| Compound | Space group | Theory | Result | measured |
|---|---|---|---|---|
| monoclinic Pt3S2Se4 | Cm, No. 8 | PBE+D3(BJ) | formation energy per atom -0.40 eV atom⁻¹ | - |
| monoclinic ordered NiGe0.375Si0.625 | Pm, No. 6 | PET-OMat-S (machine-learned potential) | frequency of the lowest Γ-point optical mode (negative values denote imaginary frequencies) 88.86 cm^-1 | - |
| trigonal Hf3S5Se | P3m1, No. 156 | GGA-PBE | calculated minimum vertical band gap 1.313 eV | Hf3S5Se (alloy, P-3m1): band gap = 1.73 eV (300 K, optical absorption edge) |
| tetragonal MoVC | I-4m2, No. 119 | GGA-PBE | density of states within about 0.2 eV of the Fermi energy 0.716 states/eV per atom | - |